PBE+U run on Cu2 O11 V4 (C2/m) finished: volume = 11.6 Å³ per atom
PET-MAD-S 1.6 (machine-learned potential) run on TaGe2 (P6222) finished: volume = 15.9 Å³ per atom [measured: volume 15.79 Å³/atom (diffraction)]
SevenNet-0 (machine-learned potential) run on As5 Hf5 O2 (C2/m) finished: volume = 17.7 Å³ per atom
PBE+D3(BJ) run on Cl2 S1 Sr2 (Ibam) finished: volume = 32.1 Å³ per atom
SevenNet-l3i5 (machine-learned potential) run on Ag1 Al3 (C2/m), +1.6% biaxial strain in the (001) plane finished: volume = 17.0 Å³ per atom
DFT-PBE run on N1 Ti1 Zr1 (Cmmm), +1% uniaxial strain along [010] finished: volume = 14.3 Å³ per atom
PET-OMat-S (machine-learned potential) run on Ge5Si3C2 (Cm) finished: volume = 17.4 Å³ per atom
DFT-PBEsol run on K3LaI6 (Fm-3m) finished: volume = 51.7 Å³ per atom
SevenNet-l3i5 (machine-learned potential) run on Al3 Co2 Sm1 (P6/mmm), +1% biaxial strain in the (0001) plane finished: volume = 16.3 Å³ per atom
DFT-PBEsol run on Mg1 O4 Zn3 (Cm), -1% uniaxial strain along [001] finished: volume = 11.8 Å³ per atom
MACE-MPA-0+D3(BJ) (machine-learned potential) run on zinc-blende aluminium arsenide (F-43m) finished: volume = 22.8 Å³ per atom [measured: volume 22.67 Å³/atom (diffraction)]
RPBE run on AgNi2Sn (F-43m) finished: volume = 15.5 Å³ per atom
DFT-PBE run on C5 Si4 Sn1 (R3m), at 3 GPa finished: volume = 11.4 Å³ per atom
DFT-r2SCAN run on Au2 Co1 Ni1 Sn4 (C2/m), -3% biaxial strain in the (001) plane finished: volume = 19.0 Å³ per atom
PET-OMat-S+D3(BJ) (machine-learned potential) run on In2 N5 Sc3 (C2/m), -1.5% uniaxial strain along [001] finished: volume = 11.7 Å³ per atom
GFN1-xTB (tight binding) run on Mo1 Nb1 S3 Se1 (P3m1), +1.2% biaxial strain in the (0001) plane finished: volume = 17.8 Å³ per atom
DFT-PBEsol run on CoNiSi2 (Pmm2), -0.5% uniaxial strain along [001] finished: volume = 11.1 Å³ per atom
PBE+D3(BJ) run on Ga4 S1 Se3 (R3m), +0.8% biaxial strain in the (0001) plane finished: volume = 23.9 Å³ per atom
DFT-PBEsol run on Ag1 Na3 S2 (Ibam), -0.5% biaxial strain in the (001) plane finished: volume = 22.6 Å³ per atom [measured: unstrained Ag1 Na3 S2 (Ibam): volume 23.06 Å³/atom (diffraction)]
DFT-PBE run on C1 Hf2 N2 Zr1 (C2), +1.2% biaxial strain in the (001) plane finished: volume = 12.3 Å³ per atom
DFT-PBE run on O6 Pt1 Sr2 Te1 (I4/m) finished: volume = 13.9 Å³ per atom
PET-OMat-S (machine-learned potential) run on Fe1 Mn1 Na1 O4 (Imma) (remark: not the ground state) finished: volume = 11.6 Å³ per atom
MACE-MPA-0 (machine-learned potential) run on Ge3 Si5 Sn2 (R3m), +1.5% biaxial strain in the (0001) plane finished: volume = 24.4 Å³ per atom
GFN1-xTB (tight binding) run on Al1 As6 Ga4 In1 (P3m1), -1.5% uniaxial strain along [0001] finished: volume = 23.6 Å³ per atom
MACE-MPA-0 (machine-learned potential) run on B2 Co1 Fe3 (Fmm2), +1.6% uniaxial strain along [010] finished: volume = 9.0 Å³ per atom
PET-MAD-S 1.6 (machine-learned potential) run on ZnCdSeTe (P3m1) finished: volume = 28.7 Å³ per atom
DFT-PBEsol run on C1 Na6 S1 (R-3m) finished: volume = 19.4 Å³ per atom
MACE-MPA-0 (machine-learned potential) run on Ba1 Ca1 O6 Ti2 (P4mm) finished: volume = 12.8 Å³ per atom
LAK run on HfTiO4 (hafnium titanate) (R-3m) finished: volume = 10.2 Å³ per atom
PET-OMAD-S (machine-learned potential) run on Sc5InN6 (Cmmm), +1.5% biaxial strain in the (100) plane finished: volume = 11.6 Å³ per atom
PBE+U run on Ca1 Cr1 O7 Ti2 (P21/m) finished: volume = 12.0 Å³ per atom
DFT-r2SCAN run on Au (gold) (Fm-3m) finished: volume = 17.6 Å³ per atom [measured: volume 16.88 Å³/atom (293 K, diffraction)]